First-principles data

Compound; Space group; System; Functional; Remark; Result; experiment
Sr2CuZnN; P4/mmm; -; LDA; -; density of states within about 0.2 eV of the Fermi level 0.675 states/eV per atom; -
CaIn3; Pm-3m; -; HSE06; doubtful; mean Fermi velocity 9.293 10⁵ m/s; -
zinc-blende beryllium sulfide; -; -; DD-r2SCANH; -; computed smallest direct gap 7.625 eV; -
As2 S2 Se2 Sr1; No. 1; -; PBEsol; doubtful; "mean electronic relative permittivity 8.881; long-wavelength refractive index (mean over directions) 2.980"; -
Ag1 Cu4 Ta1; No. 216; -; r2SCAN; -; lowest optical phonon at the zone centre (negative if imaginary) 105.6 cm⁻¹; -
VPtSi; P63/mmc; -; r2SCAN; -; volume 14 Å³ per atom; -
As2 B5 Sb3; No. 44; -; PBEsol; doubtful; "mean electronic relative permittivity 11.01; long-wavelength refractive index (mean over directions) 3.317"; -
Cu1 Nb2 Ru1; No. 225; -; HSE06; -; computed band gap 0.0 eV; -
Cu1 Ni4 Zn5; No. 123; -; r2SCAN; -; "resistivity from phonons at 300 K (in the basal plane) 5.871 μΩ cm; resistivity from phonons at 300 K (along c) 3.495 μΩ cm; electron-phonon coupling constant λ 0.159; electrons' mean free path at 300 K 22.77 nm"; -
Cd1 Mg2 Se3; No. 36; -; SCAN+rVV10; doubtful: it includes the strain energy of another functional's geometry; formation energy -1.2 eV per atom; -
L10 NiFe; No. 123; under uniaxial strain of -1.5% in the [100] direction; WC; -; computed band gap 0.0 eV; -
In1 O2 P1; No. 166; -; r2SCAN; -; "density of states within about 0.2 eV of the Fermi level 0.162 states/eV per atom; mean Fermi velocity 9.765 10⁵ m/s"; -
Ga1 In1 Te3; No. 11; -; HSE06+D3(BJ); -; lowest optical phonon at the zone centre (negative if imaginary) 23.99 cm⁻¹; -
3C-silicon carbide; -; -; r2SCAN; -; "lattice constant a 4.356 Å; density 3.221 g/cm³; mean distance to the nearest neighbour 1.886 Å; shortest distance from Si to its first shell of neighbours 1.886 Å; longest distance from Si to its first shell of neighbours 1.886 Å"; a = 4.36 Å (β (cubic)), density 3.2 g/cm³ (β, powder)
NbMo2C2; R-3m; -; PBEsol; without LO-TO splitting; highest zone-center phonon frequency 660 cm⁻¹; -
zinc-blende cadmium selenide; -; -3% (110) biaxial strain; HSE06; without LO-TO splitting; highest zone-center phonon frequency 172 cm⁻¹; unstrained CdSe (zincblende, F-43m): zone-centre TO phonon 169 cm⁻¹ (300 K)
Cl1 P3; No. 36; -; rVV10; -; volume 21 Å³ per atom; -
MgHg3Te4; Amm2; -; PBEsol; -; volume 34 Å³ per atom; -
Cl1 Cs1 K1 O2; No. 8; -; PBEsol; -; volume 26 Å³ per atom; -
Ruddlesden-Popper barium orthostannate; No. 139; -; HSE06; -; computed band gap 4.4 eV; -
β-cristobalite silica; No. 122; -; HSE06; -; computed smallest direct gap 7.593 eV; SiO2 (P42/mnm): optical gap 8.75 eV (single crystal, 290 K, optical absorption threshold)
Al2 Au2 Ba1 Mg1; No. 164; -; LDA; -; volume 22 Å³ per atom; -
CuAlS2; C2; -; PBE0; -; computed band gap 3.9 eV; CuAlS2 (chalcopyrite, I-42d): band gap 3.49 eV (300 K, direct, electroreflectance)
Ag2 As1 Ba2 P1; No. 38; -; HSE06; -; computed band gap 0.8 eV; -